Calculated properties

rhombohedral Hg3Cd5Se6Te2 [R3m, No. 160] / Stillinger-Weber (force field) / average volume per atom: 29.3 Å^3/atom
triclinic C9H7N5 [P-1, No. 2] / r2SCAN+D3(BJ) / average volume per atom: 10.0 Å^3/atom [lab value: volume = 10.68 Å³/atom (293 K, diffraction)]